Within r2SCAN+rVV10, rhombohedral NiAl15Sb12As4 in R3m, rhombohedral is found to have a largest atomic moment of 0.96 μB, a magnetisation of 0.02 T, a size of the spin polarisation at Fermi level of 35 % and a lead of parallel spins over the best other order of 7 meV per magnetic atom. Within DFT-r2SCAN, Sr2Ni9Sb in Cmmm (remark: the magnetic order is undecided) is found to have a largest atomic moment of 0.61 μB, a magnetisation of 0.17 T, a size of the spin polarisation at Fermi level of 58 % and a lead of parallel spins over the best other order of 0.0 meV per magnetic atom. Within DFT-r2SCAN, triclinic Ti7TcO8(SO4)8 in P1, triclinic is found to have a largest atomic moment of 1.42 μB, a magnetisation of 0.00 T and a lead of parallel spins over the best other order of -3 meV per magnetic atom. Within DFT-r2SCAN, tetragonal Nb4VGe3 in I4/mcm, tetragonal is found to have a largest atomic moment of 0.95 μB, a magnetisation of 0.00 T, a size of the spin polarisation at Fermi level of 0.00 % and a lead of parallel spins over the best other order of -17 meV per magnetic atom. Mn15Ni16Pd in Fm-3m was studied in DFT-r2SCAN, where its largest atomic moment equals 3.76 μB, its magnetisation equals 2.11 T, its size of the spin polarisation at Fermi level equals 14 % and its lead of parallel spins over the best other order equals 28 meV per magnetic atom. hexagonal ScWSi in P-62m, hexagonal was studied in DFT-r2SCAN (remark: the magnetic order is undecided), where its largest atomic moment equals 0.34 μB, its magnetisation equals 0.13 T, its size of the spin polarisation at Fermi level equals 30 % and its lead of parallel spins over the best other order equals 1 meV per magnetic atom. triclinic BaCuO2(O2) in P-1, triclinic was studied in r2SCAN+U, where its largest atomic moment equals 0.33 μB and its magnetisation equals 0.00 T. Within DFT-r2SCAN, tetragonal FeIn31O32 in I4mm, tetragonal (remark: the magnetic order is undecided) is found to have a largest atomic moment of 3.70 μB, a magnetisation of 0.05 T and a lead of parallel spins over the best other order of 0.0 meV per magnetic atom. orthorhombic TiCu2 in Cmcm, orthorhombic was studied in DFT-r2SCAN, where its largest atomic moment equals 0.58 μB, its magnetisation equals 0.00 T, its size of the spin polarisation at Fermi level equals 0.00 % and its lead of parallel spins over the best other order equals -12 meV per magnetic atom. Within DFT-r2SCAN, orthorhombic CrAg20Au15 in Pmm2, orthorhombic (remark: the magnetic order is undecided) is found to have a largest atomic moment of 3.90 μB, a magnetisation of 0.08 T, a size of the spin polarisation at Fermi level of 4 % and a lead of parallel spins over the best other order of 4 meV per magnetic atom. monoclinic In12IrV3O28 in Cm, monoclinic was studied in DFT-r2SCAN, where its largest atomic moment equals 0.72 μB, its magnetisation equals 0.00 T and its lead of parallel spins over the best other order equals -6 meV per magnetic atom. Within DFT-r2SCAN, cubic Co2TiGa in Fm-3m, cubic is found to have a largest atomic moment of 1.17 μB, a magnetisation of 0.00 T, a size of the spin polarisation at Fermi level of 0.00 % and a lead of parallel spins over the best other order of -41 meV per magnetic atom. As measured, it has a saturation moment per atom of 0.2 μB (L2_1). rhombohedral Sr6Rh5O15 in R32, rhombohedral was studied in DFT-r2SCAN, where its largest atomic moment equals 0.49 μB, its magnetisation equals 0.00 T and its lead of parallel spins over the best other order equals -9 meV per magnetic atom. Within r2SCAN+rVV10, tetragonal Sc2Te in P4/nmm, tetragonal (remark: the magnetic order is undecided) is found to have a largest atomic moment of 0.46 μB, a magnetisation of 0.00 T, a size of the spin polarisation at Fermi level of 0.00 % and a lead of parallel spins over the best other order of -2 meV per magnetic atom. rhombohedral Ti15MoS32 in R-3m, rhombohedral was studied in r2SCANh (remark: the magnetic order is undecided), where its largest atomic moment equals 1.20 μB and its magnetisation equals 0.02 T. Within r2SCAN+U, triclinic Mg4CdFe3P16O48 in P-1, triclinic (remark: the magnetic order is undecided) is found to have a largest atomic moment of 3.48 μB, a magnetisation of 0.05 T and a lead of parallel spins over the best other order of -1 meV per magnetic atom. PdAs2O6 in P-31m was studied in DFT-PBEsol, where its largest atomic moment equals 1.14 μB, its magnetisation equals 0.00 T and its lead of parallel spins over the best other order equals -104 meV per magnetic atom. When PdAs2O6 (P-31m) is measured, the ordered moment is 1.92 μB (for Pd, 5 K, neutron powder diffraction). Within DFT-r2SCAN, monoclinic La2MgNbO6 in P21/c, monoclinic (remark: the magnetic order is undecided) is found to have a largest atomic moment of 0.39 μB, a magnetisation of 0.09 T and a lead of parallel spins over the best other order of 0.0 meV per magnetic atom. Within DFT-r2SCAN, triclinic NaNi3O4 in P-1, triclinic (remark: the magnetic order is undecided) is found to have a largest atomic moment of 1.59 μB, a magnetisation of 0.16 T, a size of the spin polarisation at Fermi level of 100 % and a lead of parallel spins over the best other order of -63 meV per magnetic atom. Within DFT-r2SCAN, tetragonal Mn6GaSnC2 in P4/mmm, tetragonal is found to have a largest atomic moment of 3.16 μB, a magnetisation of 0.00 T, a size of the spin polarisation at Fermi level of 3 % and a lead of parallel spins over the best other order of -64 meV per magnetic atom. triclinic Cs3Eu4YbMo8O32 in P1, triclinic was studied in DFT-r2SCAN (remark: the magnetic order is undecided), where its largest atomic moment equals 6.30 μB, its magnetisation equals 0.38 T, its size of the spin polarisation at Fermi level equals 100 % and its lead of parallel spins over the best other order equals -1 meV per magnetic atom. Within DFT-r2SCAN, triclinic K24Ag7SbF48 in P-1, triclinic (remark: the magnetic order is undecided) is found to have a largest atomic moment of 0.96 μB and a magnetisation of 0.09 T. Within DFT-r2SCAN, orthorhombic Nb15CoB16 in Cmm2, orthorhombic is found to have a largest atomic moment of 1.78 μB, a magnetisation of 0.00 T, a size of the spin polarisation at Fermi level of 0.00 % and a lead of parallel spins over the best other order of -33 meV per magnetic atom. Within r2SCAN0, tetragonal Ag8Bi7VF32 in I4/mmm, tetragonal (remark: the magnetic order is undecided) is found to have a largest atomic moment of 1.68 μB and a magnetisation of 0.03 T. Y7InCr8Te8O48 in P-1 was studied in r2SCAN+U, where its largest atomic moment equals 2.42 μB, its magnetisation equals 0.00 T and its lead of parallel spins over the best other order equals -5 meV per magnetic atom. Within r2SCAN+U, monoclinic NaV4O9 in Pc, monoclinic (remark: the magnetic order is undecided) is found to have a largest atomic moment of 0.68 μB, a magnetisation of 0.07 T and a lead of parallel spins over the best other order of -7 meV per magnetic atom. Within DFT-r2SCAN, cubic Pb2MgReO6 in Fm-3m, cubic is found to have a largest atomic moment of 0.48 μB, a magnetisation of 0.09 T, a size of the spin polarisation at Fermi level of 96 % and a lead of parallel spins over the best other order of 9 meV per magnetic atom. Within DFT-r2SCAN, triclinic Ba4Sn11IrO16 in P1, triclinic (remark: the magnetic order is undecided) is found to have a largest atomic moment of 0.47 μB, a magnetisation of 0.02 T and a lead of parallel spins over the best other order of 0.0 meV per magnetic atom. K3Os2O8 in C2/m was studied in DFT-r2SCAN (remark: the magnetic order is undecided), where its largest atomic moment equals 0.49 μB, its magnetisation equals 0.00 T and its size of the spin polarisation at Fermi level equals 0.00 %. Heusler Co2TiAl in Fm-3m, cubic was studied in DFT-r2SCAN, where its largest atomic moment equals 1.11 μB, its magnetisation equals 0.00 T, its size of the spin polarisation at Fermi level equals 0.00 % and its lead of parallel spins over the best other order equals -23 meV per magnetic atom. As measured, Co2TiAl (Fm-3m) has an ordered moment of 0.35 μB (for Co) and a saturation moment per atom of 0.177 μB (L2_1). monoclinic MnPt5 in C2/m, monoclinic was studied in DFT-r2SCAN, where its largest atomic moment equals 4.09 μB, its magnetisation equals 0.00 T, its size of the spin polarisation at Fermi level equals 0.00 % and its lead of parallel spins over the best other order equals -57 meV per magnetic atom. Within DFT-r2SCAN, monoclinic Ta44VB90 in C2/m, monoclinic (remark: the magnetic order is undecided) is found to have a largest atomic moment of 1.16 μB, a magnetisation of 0.01 T and a size of the spin polarisation at Fermi level of 2 %.